With PBE+U, we obtain for europium(II) tetraborate (EuB$_{4}$O$_{7}$) (Pmn2$_{1}$) a formation energy of -3.00 eV/atom. Calculations on AlB$_{3}$N$_{2}$P$_{2}$ (Amm2) with GGA-PBEsol yield a lattice constant a of 3.075 Å, a lattice constant b of 5.986 Å, a lattice constant c of 8.837 Å, a density of 3.050 g/cm³ and a mean distance to the nearest neighbour of 1.772 Å. With PW91, we obtain for TaWN (P3m1) (cell parameters taken from TaWC) a density of states within about 0.2 eV of the Fermi level of 0.625 states/eV per atom and a mean Fermi velocity of 5.827 10⁵ m/s. Calculations on MgCd$_{3}$Zn$_{4}$O$_{8}$ (Pm) (under uniaxial strain of +2.25% in the [001] direction, other dimensions fixed) with GGA-PBEsol (remark: doubtful: the gap is so narrow that the bands may be inverted) yield a hole mass (harmonic mean over directions) of 0.251 m_e. Calculations on Ti2HfCN2 (P3m1) with SevenNet-l3i5 (machine-learned potential) (remark: without LO-TO splitting) yield a highest zone-center phonon frequency of 572 cm-1. Calculations on α-stannous selenide (Pnma) ([010] axis strained uniaxially by +1.5%) with DFT-LDA (remark: doubtful) yield a mean electron effective mass of 0.13 m_e. Calculations on InSn (P6$_{3}$/mmc) with WC (remark: doubtful) yield a mean Fermi velocity of 10.79 10⁵ m/s. Calculations on perovskite-type Mn$_{4}$C (-3% (111) biaxial strain, out-of-plane dimension fixed) with optB86b-vdW (remark: doubtful) yield a density of states within about 0.2 eV of the Fermi level of 0.824 states/eV per atom, a spin polarisation near the Fermi level of 51.37 %, a largest spin moment on one atom of 2.874 μB, an energy relative to the unstrained cell of 33.95 meV/atom and a mean in-plane stress, positive in tension of -18.31 GPa. Calculations on MgCd$_{2}$Zn$_{3}$O$_{6}$ (P3m1) ((0001) plane strained biaxially by -1%) with GGA-PBE (remark: doubtful: the gap is so narrow that the bands may be inverted) yield a hole mass (harmonic mean over directions) of 0.493 m_e. Calculations on 33R-carborundum ([0001] axis strained uniaxially by +0.8%) with r²SCAN yield a calculated band gap of 2.32 eV. Experimentally, unstrained SiC (33R, R3m) has a band gap of 3.0 eV (4.2 K). Calculations on hexagonal pentatantalum trisilicide (P6$_{3}$/mcm) with PET-MAD-S 1.6 (machine-learned potential) yield a formation energy of -0.55 eV/atom. Experimentally, Ta5Si3 (I4/mcm) has a formation enthalpy of -76 kcal/mol (298 K). With GGA-PBEsol, we obtain for SiZr2GeO8 (P-4m2) a formation energy of -2.55 eV/atom. Calculations on ordered CdS$_{0.5}$Se$_{0.5}$ (P$\bar{4}$m2) ([100] axis strained uniaxially by -2%) with MS2 yield a calculated band gap of 0.97 eV. Calculations on ordered InP$_{0.4}$Sb$_{0.6}$ (R3m) with PET-MAD-S 1.6+D3(BJ) (machine-learned potential) yield a bulk modulus of 51 GPa. With vdW-DF2, we obtain for AuHgSn$_{8}$ (C222) ([100] axis strained uniaxially by -0.8%) (remark: doubtful) a density of states within about 0.2 eV of the Fermi level of 0.511 states/eV per atom. With optB88-vdW, we obtain for rock-salt LaAs (Fm-3m) a volume of 29.9 Å³/atom. Experiment gives it a volume of 29.09 Å³/atom (diffraction). With GGA-PBEsol, we obtain for a two-dimensional crystal of VSnS$_{4}$ (uniaxial ΔL/L$_{0}$ = -1% along the in-plane direction orthogonal to a shortest lattice vector) a work function of 5.91 eV. Calculations on WMo$_{3}$SeTe$_{7}$ (P3m1) ([11$\bar{2}$0] axis strained uniaxially by +1.5%) with rev-vdW-DF2 yield a calculated band gap of 0.36 eV. Calculations on BaFe2TiO6 (P4/mmm) with GGA-PBEsol (remark: doubtful) yield a density of states within about 0.2 eV of the Fermi level of 0.612 states/eV per atom, a spin polarisation near the Fermi level of -71.67 % and a largest spin moment on one atom of 2.397 μB. With r²SCAN, we obtain for Zn$_{2}$GeSiN$_{4}$ (P2$_{1}$) (shear strain of +4.5% between the [001] and [010] directions) a hole mass (harmonic mean over directions) of 0.754 m_e, an energy relative to the unstrained cell of 7.295 meV/atom and a shear stress of 4.785 GPa. With HSEsol, we obtain for B$_{2}$NAs (P$\bar{4}$m2) (under uniaxial strain of -1.5% in the [001] direction, other dimensions fixed) a calculated band gap of 0.61 eV. With r²SCAN, we obtain for FeCoB2 (P21/m) (remark: doubtful: the average over energy may be far from the value at the Fermi level itself, and can even change the other way) a density of states within about 0.2 eV of the Fermi level of 0.305 states/eV per atom. With PET-MAD-S 1.6 (machine-learned potential), we obtain for BaAlSiH (P3m1) ((0001) plane strained biaxially by +1%) a volume of 21.4 Å³/atom. With PBE0@PBE, we obtain for γ-P3N5 (Imm2) (+1.2% biaxial strain in the (001) plane) a calculated smallest direct gap of 5.255 eV. Calculations on TiVC$_{2}$ (P4/mmm) with r²SCAN yield a volume of 9.5 Å³/atom. Calculations on Ag$_{3}$Ga$_{3}$Se$_{5}$Te (Cm) with PBE+D3(BJ) yield a density of states within about 0.4 eV of the Fermi level of 0.116 states/eV per atom. Calculations on scandium (Sc) (Fm$\bar{3}$m) with GGA-PBE yield a volume of 24.7 Å³/atom. Measurements on it find a volume of 23.41 Å³/atom (diffraction). Calculations on LaTiSc2O6 (P-3m1) with GGA-PBEsol yield a density of states within about 0.2 eV of the Fermi level of 0.457 states/eV per atom, a spin polarisation near the Fermi level of 90.44 % and a largest spin moment on one atom of 0.862 μB. Calculations on PbMgSSe (Pmm2) with PET-OMat-S (machine-learned potential) yield a bulk modulus of 34 GPa. Calculations on ScAu$_{2}$ (P6/mmm) (under an applied pressure of 3 GPa) with vdW-DF-cx yield a lowest optical phonon at the zone centre (negative if imaginary) of -25.07 cm⁻¹. With GGA-PBE, we obtain for Fe3Al (Fm-3m) a net magnetic moment of 1.62 μB/atom. Measurements on Fe3Al (Fm-3m) find a saturation moment per atom of 1.3 μB. Calculations on HfTiO4 (Pmmn) (at 4 GPa) with GGA-PBEsol yield a volume of 10.0 Å³/atom.